DFT results

crystal & symmetry & case & theory & remark & result & experiment \\
\hline
NaLiCo$_{2}$O$_{4}$ & Pmm2, no. 25 & -1.6% [001] uniaxial strain & PBE & doubtful & D(E) averaged from about 0.2 eV below to about 0.2 eV above E$_{F}$ 0.420 states/eV per atom & - \\
gadolinium orthogallate & R-3c, no. 167 & - & PBE & - & largest local magnetic moment (spin contribution) 6.780 μB & - \\
H4SnN2F2 & C2/m & +0.75% shear strain between [001] and [010] & r²SCAN+D3(BJ) & - & electron effective mass 0.41 m_e & - \\
WNi & P4/mmm, no. 123 & - & PBEsol & - & ΔE$_{f}$ 0.05 eV atom⁻¹ & - \\
Ag5CuGaSn & Pmm2 & +0.75% uniaxial strain along [100] & revPBE+D3(BJ) & - & average volume per atom 16.6 Å3/atom & - \\
D03-ordered triiron aluminide & - & - & PBEsol & without LO-TO splitting & highest Γ-point phonon frequency 369 1/cm & - \\
chalcopyrite silver gallium ditelluride & - & - & PBE & - & computed VBM–CBM gap 0.20 eV & band gap = 1.15 eV \\
ordered Ge$_{0.125}$Si$_{0.875}$ & Amm2, no. 38 & - & PBE & - & computed E$_{g}$ (direct) 0.663 eV & - \\
Ti3VSi4 & Pm & at 5 GPa & PBEsol & - & distance from Ti to its farthest first-shell neighbor 2.704 angstrom; volumetric change -2.872 % & - \\
tantalum monophosphide & P-6m2, no. 187 & under 2.5 GPa pressure & PBEsol & - & unit-cell parameter a 3.268 angstrom; cell length c 3.312 angstrom; crystallographic density D$_{x}$ 11.49 g/cm³; average nearest-neighbor distance ⟨d$_{NN}$⟩ 2.510 angstrom; average distance from the Ta site to its 6 nearest neighbors 2.510 angstrom & TaP (NbAs type, I41md) at ambient pressure: density = 10.9 g/cm³ \\
ordered Sn$_{0.5}$Ge$_{0.25}$Si$_{0.25}$ & P-4m2, no. 115 & under 6 GPa pressure & PBE+D3 & - & wavenumber of the lowest-lying optical phonon at the Brillouin zone centre (negative if imaginary) 39.08 1/cm & - \\
rubidium hydroxide & P2$_{1}$/m, no. 11 & (010) in-plane biaxial strain of +1.5%, no out-of-plane cell relaxation & GW (G0W0 from PBE) & - & computed VBM–CBM gap 5.71 eV & - \\
NiAuSn8 & C222 & - & SevenNet-0 (machine-learned potential) & - & average volume per atom 24.8 Å3/atom & - \\
Ni$_{4}$Au$_{2}$Si$_{7}$ & C2/m, no. 12 & - & PBE & - & ΔE$_{f}$ -0.34 eV atom⁻¹ & - \\
LaScB$_{2}$O$_{6}$ & R-3, no. 148 & -0.75% [11-20] uniaxial strain & r2SCAN & - & unit-cell parameter a 4.984 angstrom; cell length c 16.57 angstrom; crystallographic density D$_{x}$ 4.234 g/cm³; average nearest-neighbor distance ⟨d$_{NN}$⟩ 1.559 angstrom; minimum distance from Sc to its nearest neighbors 2.107 angstrom; distance from Sc to its farthest first-shell neighbor 2.116 angstrom & - \\
cobalt monoaluminide & Cm, no. 8 & - & LDA & - & D(E) averaged from about 0.2 eV below to about 0.2 eV above E$_{F}$ 0.834 states/eV per atom; largest local magnetic moment (spin contribution) 0.020 μB & - \\
WMoS$_{2}$Se$_{2}$ & P-6m2, no. 187 & - & optB88-vdW & - & C33 48.93 GPa; C44 13.09 GPa & - \\
Ta2Mo3Co3 & Amm2 & - & PBE & - & average volume per atom 14.6 Å3/atom & - \\
Cu3Au-type MnPt$_{3}$ & - & - & MACE-MPA-0 (machine-learned potential) & - & average volume per atom 15.2 Å3/atom & volume = 14.80 Å³/atom (diffraction) \\
ScTaC$_{2}$ & Imma, no. 74 & - & PET-OMAD-S (machine-learned potential) & - & ΔE$_{f}$ -0.74 eV atom⁻¹ & - \\
Ca$_{2}$Zn$_{3}$O$_{5}$ & Immm, no. 71 & under 16 GPa pressure & MACE-MPA-0 (machine-learned potential) & - & average volume per atom 11.0 Å3/atom & - \\
Mo$_{6}$C$_{5}$ & C2/m, no. 12 & - & LAK & - & D(E) averaged from about 0.4 eV below to about 0.4 eV above E$_{F}$ 0.582 states/eV per atom & - \\
Li$_{2}$FeO$_{3}$ & Cmc2$_{1}$, no. 36 & ε$_{biax}$ = -2% in the (100) plane & PBEsol & doubtful: the cells may differ in a second way, such as a distortion that only some of them made, so their differences needn't come from the stated change & largest local magnetic moment (spin contribution) 2.604 μB; strain energy per atom 11.80 meV/atom; average in-plane stress (σ$_{xx}$ + σ$_{yy}$)/2 (tensile > 0) 0.669 GPa & - \\
rock-salt ScP & Fm-3m & at 16 GPa & PBE & - & average volume per atom 16.5 Å3/atom & ScP (Fm-3m) at ambient pressure: volume = 18.74 Å³/atom (diffraction) \\
ordered Zr$_{0.5}$Hf$_{0.5}$Si & Pm, no. 6 & - & PBEsol & - & ΔE$_{f}$ -0.96 eV atom⁻¹ & - \\
GeSi$_{2}$N$_{4}$ & Pm, no. 6 & under 1.5 GPa pressure & LDA & doubtful & electron effective mass 0.56 m_e & - \\
HfZrTiN3 & P3m1 & -2% uniaxial strain along [0001] & PET-MAD-S 1.6 (machine-learned potential) & - & strain energy per atom 3.910 meV/atom; axial stress under uniaxial loading (tensile positive) -5.637 GPa & - \\
RuCuAl4 & P4/mmm & at 2.5 GPa & PBEsol & - & computed VBM–CBM gap 0.00 eV & - \\
Li$_{2}$NbBiO$_{6}$ & R-3, no. 148 & ε$_{biax}$ = +4.5% in the (0001) plane & HSE06@PBE & - & computed E$_{g}$ (direct) 2.308 eV & - \\
CaIn2P2 & P63/mmc & - & PET-MAD-S 1.6 (machine-learned potential) & - & ΔE$_{f}$ -0.77 eV atom⁻¹ & - \\
CuPt-ordered Ga$_{0.5}$Al$_{0.5}$As & R3m, no. 160 & under 0.5 GPa pressure & MACE-MPA-0 (machine-learned potential) & without LO-TO splitting & highest Γ-point phonon frequency 334 1/cm & - \\
Hf$_{3}$SnO$_{8}$ & Pmm2, no. 25 & - & PBEsol & - & electron effective mass 0.43 m_e & - \\